Computed values

formula	symmetry	method	remark	formation energy [eV/atom]	experiment
C40 niobium disilicide	P6_222, hexagonal	r²SCAN	-	-0.53	formation enthalpy -138 kJ/mol, or -0.477 eV/atom (298 K)
trigonal Ga2Pd2YBa	P-3m1, trigonal	r²SCAN+SOC	doubtful: it includes the strain energy of another functional's geometry	-0.80	-
Mg2Si	Pnma	vdW-DF2	doubtful: it includes the strain energy of another functional's geometry	-0.06	Mg2Si (Fm-3m): formation enthalpy -67 kJ/mol
cubic Sn4Cu4Pt3NiSc4	P-43m, cubic	r²SCAN	-	-0.65	-
monoclinic Pt3Zr2Se10	C2/m, monoclinic	LDA	doubtful: it includes the strain energy of another functional's geometry	-0.73	-
Na4TlI5	Immm	PBEsol+D3	doubtful: it includes the strain energy of another functional's geometry	-1.48	-
cubic potassium trifluoroargentate(II) (KAgF3)	Pm-3m, cubic	WC	doubtful: it includes the strain energy of another functional's geometry	-1.85	-
orthorhombic AlNi2	Pnma, orthorhombic	HSE06	-	-0.52	-
trigonal Ni3Ti2Si4	P-3m1, trigonal	PBEsol	-	-0.46	-
monoclinic Ca2Sb2O2Se3	C2/m, monoclinic	LDA	-	-1.71	-
Ca2GaAl2	C2/m	HSE06	doubtful: it includes the strain energy of another functional's geometry	-0.35	-
tetragonal Ga4Ru2CoFe	I4mm, tetragonal	r²SCAN	doubtful	-0.20	-
Nb4B2SnAs	P-6m2	SOGGA	doubtful: it includes the strain energy of another functional's geometry	-0.65	-
monoclinic ordered CdS0.2Te0.2Se0.6	Cm, monoclinic	PBEsol	-	-0.42	-
monoclinic ordered Tl2Zn0.5Hg0.5SnS4	P2, monoclinic	r²SCAN	-	-0.50	-
TiTa2Nb6	C2/m	PET-MAD-S 1.6 (machine-learned potential)	-	0.00	-
orthorhombic Pb4Si4Ge3C5	Imm2, orthorhombic	SCAN	doubtful: it includes the strain energy of another functional's geometry	0.60	-
monoclinic ordered Cd0.4Hg0.4Zn0.2S	Cm, monoclinic	TM	doubtful: it includes the strain energy of another functional's geometry	-0.43	-
monoclinic GaMg2Ag2Y2	Cm, monoclinic	PET-MAD-S 1.6 (machine-learned potential)	-	-0.33	-
Nb4AlGeC2	P-6m2	PET-MAD-S 1.6 (machine-learned potential)	-	-0.62	-
tetragonal ordered RbCl0.8I0.2	I4/mmm, tetragonal	PET-OMat-S (machine-learned potential)	-	-1.97	-
orthorhombic Au2Ag2Mg6Ba	Amm2, orthorhombic	vdW-DF3-opt1	doubtful: it includes the strain energy of another functional's geometry	-0.41	-
orthorhombic W2VGeSi5	Fmm2, orthorhombic	PET-MAD-S 1.6 (machine-learned potential)	-	-0.27	-
trigonal ordered In0.625Ga0.375Se0.75S0.25	P3m1, trigonal	HSE06+D3(BJ)	-	-0.63	-